## Ge2NBr, sheet
hybrid DFT (HSE06) results
calculated E_gap: 1.3 eV

## cuprokalininite (copper thiochromite), initialized in the I41/amd phase
DFT (LDA) results
calculated E_gap: 0.0 eV
measured: band gap = 0 eV (spinel, metallic, no gap)

## ordered Hf0.25Zr0.5Ti0.25O2 (#6)
PBE+U results
calculated E_gap: 2.7 eV

## Sr2NI (strontium nitride iodide) (#166)
HSE06@PBE results
calculated E_gap: 2.8 eV

## TiAl3 (I4/mmm), on the lattice of ZrAl3
DFT (r2SCAN) results
calculated E_gap: 0.0 eV
measured: unstrained TiAl3 (phase not stated): band gap = 0 eV (metallic, no gap)

## HfZr2N3 (Immm), +2% biaxial strain in the (100) plane
optB88-vdW results
calculated E_gap: 0.0 eV

## wurtzite CuI (P63mc), +2% uniaxial strain along [0001]
PBEsol0 results
calculated E_gap: 2.4 eV
measured: unstrained CuI (F-43m): band gap = 2.95 eV (298 K)

## Cu4OS (P-43m)
DFT-PBEsol results
calculated E_gap: 1.1 eV

## ZnCa2N2 (#139), -1.2% uniaxial deformation along [110]
HSE06@PBE results
calculated E_gap: 1.8 eV
measured: unstrained ZnCa2N2 (crystalline ZnCa2N2, I4/mmm): band gap = 1.6 eV (powder)

## TiGeSi2O8 (#156), in the unit cell of SnGeSi2O8
PBE0 results
calculated E_gap: 6.7 eV

## NbLaBa2O6 (#225)
GW (G0W0@PBE) results
calculated E_gap: 4.3 eV

## ordered Mg0.5Zn0.5O (#160), at a pressure of 8 GPa
HSE06@PBE results
calculated E_gap: 3.7 eV
measured: Mg0.5Zn0.5O (alloy): band gap = 4.5 eV (film)

## wurtzite GaAs (P63mc)
PBEsol0 results
calculated E_gap: 2.0 eV
measured: GaAs (sphalerite, F-43m): band gap = 1.43 eV (at Γ)

## ordered PbHf0.5Ti0.5O3 (#123)
RPBE results
calculated E_gap: 1.7 eV

## ordered Sn0.5Si0.5O2 (#3), +1.5% uniaxial deformation along [100]
DFT (r2SCAN) results
calculated E_gap: 2.8 eV

## Al2GaP3 (#156)
DFT-PBEsol results
calculated E_gap: 1.4 eV

## HfGeO4 (Cmmm)
HSEsol results
calculated E_gap: 3.1 eV

## cubic indium phosphide (#216), -1% uniaxial deformation along [110]
GW (G0W0@PBE) results
calculated E_gap: 1.3 eV
measured: unstrained InP (zinc blende, F-43m): band gap = 1.34 eV (300 K)

## YLuSi2O7 (C2), +1% uniaxial strain along [001]
DFT (LDA) results
calculated E_gap: 4.7 eV